Computed values

Task: estimate the r²SCAN result for CsVWO6 in Cc (no spin).
Answer: volume 14.7 Å^3/atom

Q: What does r²SCAN give for triclinic Sc9Ti4N14 in P-1?
A: The D_calc is 4.39 g/cm^3, the energy relative to the most stable decomposition products is 22 meV atom⁻¹, the cohesive energy (E_coh) is 6.54 eV/atom and the density of states at the Fermi level is 0.11 per eV per atom.

Task: estimate the r²SCAN+DMFT at 600 K result for rhombohedral Cu2GaO4 in R-3m (double counting: following, bands: r2scan, kelvin: 600).
Answer: change in resistivity ρ on lowering the assumed scattering rate from Γ to Γ/10 77 %

Task: estimate the r²SCAN result for the (10-14) surface of rhombohedral PrNdW2N6 in R3 (remark: may be polar).
Answer: surface energy γ 1.60 J/m²

Q: What does r²SCAN give for PdAs2 in Pnnm?
A: The r2SCAN resistivity of a square wire of width 8 nm at 300 K is 38.7 μΩ·cm.

Task: estimate the r²SCAN result for cubic PtBe4Al in F-43m.
Answer: G-modulus 141 GPa and modulus of elasticity 330 GPa

Q: What does MPB, on r²SCAN+rVV10 with the gap of HSE06 give for orthorhombic NbON in Pbca?
A: The minimum pitch between two waveguides at 633 nm is 496 nm.

Q: What does r²SCAN give for hexagonal NaAgZn4Sc2O8 in P63/mmc?
A: The G-modulus is 46 GPa and the modulus of elasticity is 123 GPa.

Q: What does HSE give for orthorhombic HoTaO3 in Ima2 (remark: 4f levels left out)?
A: The theoretical min. direct gap is 2.51 eV.

Q: What does r²SCAN+U give for rhombohedral Hg4Fe2In3Cr3O16 in R-3m (temperature: 300)?
A: The four-phonon contribution to the total scattering rate of heat-carrying phonons at 300 K (BTE, r2SCAN+U) is 8.2 % and the r2SCAN+U BTE phonon MFP at 50% thermal conductivity accumulation at 300 K is 7.5 nm.

Task: estimate the r²SCAN+U result for layered perovskite Nd2Ti2O7.
Answer: volume 12.4 Å^3/atom
When it is measured, the volume is 12.25 Å³/atom (diffraction).

Q: What does r²SCAN give for cubic Li7MgCu4Si4 in P-43m?
A: The volume is 12.6 Å^3/atom.